## Cu2MgHfO4 (P2/m), temperature: 300
r2SCAN meta-GGA results
largest principal value of the r2SCAN BTE lattice thermal conductivity tensor at 300 K: 8.40 W m⁻¹ K⁻¹
mean κ_lat at 300 K with no phonon–isotope scattering (r2SCAN phonon BTE): 6.36 W m⁻¹ K⁻¹
four-phonon contribution to the total scattering rate of heat-carrying phonons at 300 K (BTE, r2SCAN): 20.8 %
phonon mean free path at 50% cumulative lattice thermal conductivity at 300 K (BTE, r2SCAN): 14.4 nm
κ_ph,a (300 K, r2SCAN BTE): 4.07 W m⁻¹ K⁻¹
lattice thermal conductivity along the b axis at 300 K (BTE, r2SCAN): 6.45 W m⁻¹ K⁻¹

## HgCdSn2P4 (I-4), temperature: 300
r2SCAN+rVV10 results
largest principal value of the r2SCAN BTE lattice thermal conductivity tensor at 300 K: 4.95 W m⁻¹ K⁻¹
mean κ_lat at 300 K with no phonon–isotope scattering (r2SCAN phonon BTE): 4.89 W m⁻¹ K⁻¹
four-phonon contribution to the total scattering rate of heat-carrying phonons at 300 K (BTE, r2SCAN): 21.6 %
phonon mean free path at 50% cumulative lattice thermal conductivity at 300 K (BTE, r2SCAN): 118.2 nm
κ_ph,a (300 K, r2SCAN BTE): 4.95 W m⁻¹ K⁻¹
lattice thermal conductivity along the b axis at 300 K (BTE, r2SCAN): 4.95 W m⁻¹ K⁻¹

## Ag2PdO3 (R3c), temperature: 300
r2SCAN meta-GGA results
largest principal value of the r2SCAN BTE lattice thermal conductivity tensor at 300 K: 2.80 W m⁻¹ K⁻¹
mean κ_lat at 300 K with no phonon–isotope scattering (r2SCAN phonon BTE): 2.73 W m⁻¹ K⁻¹
four-phonon contribution to the total scattering rate of heat-carrying phonons at 300 K (BTE, r2SCAN): 16.1 %
phonon mean free path at 50% cumulative lattice thermal conductivity at 300 K (BTE, r2SCAN): 9.0 nm
κ_ph,a (300 K, r2SCAN BTE): 2.62 W m⁻¹ K⁻¹
lattice thermal conductivity along the b axis at 300 K (BTE, r2SCAN): 2.62 W m⁻¹ K⁻¹

## CuGa3P2S2 (Pm), temperature: 300, grain: 20
r2SCAN meta-GGA results
largest principal value of the r2SCAN BTE lattice thermal conductivity tensor at 300 K: 13.88 W m⁻¹ K⁻¹
mean κ_lat at 300 K with no phonon–isotope scattering (r2SCAN phonon BTE): 12.80 W m⁻¹ K⁻¹
four-phonon contribution to the total scattering rate of heat-carrying phonons at 300 K (BTE, r2SCAN): 10.9 %
phonon mean free path at 50% cumulative lattice thermal conductivity at 300 K (BTE, r2SCAN): 245.8 nm
κ_ph,a (300 K, r2SCAN BTE): 11.85 W m⁻¹ K⁻¹
lattice thermal conductivity along the b axis at 300 K (BTE, r2SCAN): 13.88 W m⁻¹ K⁻¹

## beta-cristobalite-type GeO2 (I-42d), temperature: 300
r2SCAN meta-GGA results
largest principal value of the r2SCAN BTE lattice thermal conductivity tensor at 300 K: 12.29 W m⁻¹ K⁻¹
mean κ_lat at 300 K with no phonon–isotope scattering (r2SCAN phonon BTE): 11.04 W m⁻¹ K⁻¹
four-phonon contribution to the total scattering rate of heat-carrying phonons at 300 K (BTE, r2SCAN): 39.2 %
phonon mean free path at 50% cumulative lattice thermal conductivity at 300 K (BTE, r2SCAN): 24.2 nm
κ_ph,a (300 K, r2SCAN BTE): 12.29 W m⁻¹ K⁻¹
lattice thermal conductivity along the b axis at 300 K (BTE, r2SCAN): 12.29 W m⁻¹ K⁻¹
experiment: GeO2 (P42/mnm): thermal conductivity = 52.9 W/(m K) (film, 1100 nm, along c, 300 K, time-domain thermoreflectance)

## ZnGa2SiAs4 (I-42m), temperature: 300
r2SCAN meta-GGA results
largest principal value of the r2SCAN BTE lattice thermal conductivity tensor at 300 K: 25.52 W m⁻¹ K⁻¹
mean κ_lat at 300 K with no phonon–isotope scattering (r2SCAN phonon BTE): 25.98 W m⁻¹ K⁻¹
four-phonon contribution to the total scattering rate of heat-carrying phonons at 300 K (BTE, r2SCAN): 9.0 %
phonon mean free path at 50% cumulative lattice thermal conductivity at 300 K (BTE, r2SCAN): 246.2 nm
κ_ph,a (300 K, r2SCAN BTE): 25.52 W m⁻¹ K⁻¹
lattice thermal conductivity along the b axis at 300 K (BTE, r2SCAN): 25.52 W m⁻¹ K⁻¹

## GaSbO4 (Cmmm), temperature: 300
r2SCAN meta-GGA results
largest principal value of the r2SCAN BTE lattice thermal conductivity tensor at 300 K: 44.62 W m⁻¹ K⁻¹
mean κ_lat at 300 K with no phonon–isotope scattering (r2SCAN phonon BTE): 33.53 W m⁻¹ K⁻¹
four-phonon contribution to the total scattering rate of heat-carrying phonons at 300 K (BTE, r2SCAN): 4.1 %
phonon mean free path at 50% cumulative lattice thermal conductivity at 300 K (BTE, r2SCAN): 60.5 nm
κ_ph,a (300 K, r2SCAN BTE): 18.87 W m⁻¹ K⁻¹
lattice thermal conductivity along the b axis at 300 K (BTE, r2SCAN): 35.82 W m⁻¹ K⁻¹

## rhombohedral YOF, temperature: 300, grain: 20
r2SCAN meta-GGA results
largest principal value of the r2SCAN BTE lattice thermal conductivity tensor at 300 K: 8.47 W m⁻¹ K⁻¹
mean κ_lat at 300 K with no phonon–isotope scattering (r2SCAN phonon BTE): 7.60 W m⁻¹ K⁻¹
four-phonon contribution to the total scattering rate of heat-carrying phonons at 300 K (BTE, r2SCAN): 5.0 %
phonon mean free path at 50% cumulative lattice thermal conductivity at 300 K (BTE, r2SCAN): 20.4 nm
κ_ph,a (300 K, r2SCAN BTE): 8.47 W m⁻¹ K⁻¹
lattice thermal conductivity along the b axis at 300 K (BTE, r2SCAN): 8.47 W m⁻¹ K⁻¹

## Mg2HgCdSe4 (I-42m)
r2SCAN+rVV10 results
largest principal value of the r2SCAN BTE lattice thermal conductivity tensor at 300 K: 2.21 W m⁻¹ K⁻¹

## Ag2MgGeSe4 (I-42m), temperature: 300
r2SCAN meta-GGA results
largest principal value of the r2SCAN BTE lattice thermal conductivity tensor at 300 K: 0.84 W m⁻¹ K⁻¹
mean κ_lat at 300 K with no phonon–isotope scattering (r2SCAN phonon BTE): 0.76 W m⁻¹ K⁻¹
four-phonon contribution to the total scattering rate of heat-carrying phonons at 300 K (BTE, r2SCAN): 29.1 %
phonon mean free path at 50% cumulative lattice thermal conductivity at 300 K (BTE, r2SCAN): 5.4 nm
κ_ph,a (300 K, r2SCAN BTE): 0.84 W m⁻¹ K⁻¹
lattice thermal conductivity along the b axis at 300 K (BTE, r2SCAN): 0.84 W m⁻¹ K⁻¹

## Th3As4 (I-43d), temperature: 300, grain: 20
r2SCAN meta-GGA results
largest principal value of the r2SCAN BTE lattice thermal conductivity tensor at 300 K: 3.26 W m⁻¹ K⁻¹
mean κ_lat at 300 K with no phonon–isotope scattering (r2SCAN phonon BTE): 3.26 W m⁻¹ K⁻¹
four-phonon contribution to the total scattering rate of heat-carrying phonons at 300 K (BTE, r2SCAN): 3.9 %
phonon mean free path at 50% cumulative lattice thermal conductivity at 300 K (BTE, r2SCAN): 28.9 nm
κ_ph,a (300 K, r2SCAN BTE): 3.26 W m⁻¹ K⁻¹
lattice thermal conductivity along the b axis at 300 K (BTE, r2SCAN): 3.26 W m⁻¹ K⁻¹
experiment: thermal conductivity = 5.44 W/(m K)

## MgZr4N6 (C2/m), temperature: 300
r2SCAN meta-GGA results
largest principal value of the r2SCAN BTE lattice thermal conductivity tensor at 300 K: 5.73 W m⁻¹ K⁻¹
mean κ_lat at 300 K with no phonon–isotope scattering (r2SCAN phonon BTE): 4.63 W m⁻¹ K⁻¹
4-phonon to total scattering rate ratio τ_4ph⁻¹/τ_tot⁻¹ for heat-carrying modes at 300 K (r2SCAN): 26 %
phonon mean free path at 50% cumulative lattice thermal conductivity at 300 K (BTE, r2SCAN): 15.1 nm
κ_ph,a (300 K, r2SCAN BTE): 5.04 W m⁻¹ K⁻¹
lattice thermal conductivity along the b axis at 300 K (BTE, r2SCAN): 3.23 W m⁻¹ K⁻¹